{"formula": "GaIn3Sb4 at −1.2% strain", "xc": "GGA-PBEsol", "energy above the parent binary compounds [meV atom⁻¹]": 10.3}
{"formula": "BaMg2I6", "sg": "P-31m", "case": "(20-21) surface", "xc": "r²SCAN+rVV10", "remark": "perhaps lowered by a distortion", "surface energy γ [J/m²]": 0.14}
{"formula": "ErV2Ga4", "sg": "I4/mmm", "xc": "r²SCAN", "ΔEf [eV per atom]": -0.48}
{"formula": "hBN with C on B(0,0) B(1,-1) B(1,0) N(0,-1) N(1,-1) N(1,1) at (+1, 0)% strain", "xc": "PBE", "zero-phonon transition energy [eV]": 1.737, "Huang-Rhys factor S": 2.08, "Stark dipole Δμ [D]": 13.6, "ground-state-to-triplet energy gap [eV]": 1.40}
{"formula": "Mg₃BN₃", "sg": "P6₃/mmc", "xc": "G0W0@r²SCAN", "calculated smallest vertical QP gap minus fundamental QP gap (G₀W₀ without e–h interaction) [eV]": 0.00}
{"formula": "L21 MgNi₂Sb", "xc": "r²SCAN", "volume [Å^3/atom]": 14.3, "experiment": "volume 13.84 Å³/atom (diffraction)"}
{"formula": "WSe₂ grown in a hydrogen ambient (10^0 bar, 1100 °C, anion share 0.5) with Nb at a doping level of 10^20.5 cm⁻³ and given a post-growth anneal at 800 °C", "xc": "HSE06 defect energies in mass action", "log10 of the hole concentration in cm⁻³": 20.50, "base-10 logarithm of the equilibrium solubility in cm⁻³": 21.05, "thermodynamic supersaturation [eV]": -0.355}
{"formula": "Ce₂Hf₄W₉Re₃", "sg": "P-3m1", "xc": "GGA-PBE", "net magnetization [μ_B/atom]": 0.00}
{"formula": "Al2O3: α-Al2O3 with 1 C and 1 H added, and 1 Al and 2 O removed, in charge state +2, structure 6e2123", "xc": "PBEsol", "energy relative to the starting structure [eV]": -1.40}
{"formula": "perovskite KMgF3", "sg": "Pm-3m", "case": "(211) surface", "xc": "r²SCAN", "surface energy γ [J/m²]": 0.88}
{"formula": "AlHO", "sg": "I4/mmm", "xc": "r²SCAN", "ionisation energy of a hydrogen-like donor [meV]": 93.24, "donor Bohr radius [angstrom]": 8.9, "static dielectric constant for point-charge screening": 8.6}
{"formula": "TiRu (B₂) with Ru richness of 0.02", "xc": "PBE surface energies in the Wulff construction", "dominant facet fraction [%]": 53.5}
{"formula": "Be₂Al₃As₃I₄", "sg": "C222₁", "xc": "r²SCAN+rVV10", "ΔEf [eV per atom]": -0.60}
{"formula": "Tl₂SnF₆", "sg": "P-3m1", "xc": "HSE", "calculated energy gap [eV]": 5.35}
{"formula": "ThAs2", "sg": "P4/nmm", "xc": "r²SCAN", "volume [Å^3/atom]": 24.2, "experiment": "volume 23.86 Å³/atom (diffraction)"}
{"formula": "RhIn₂", "sg": "Fddd", "xc": "r²SCAN", "ΔEf [eV per atom]": -0.42}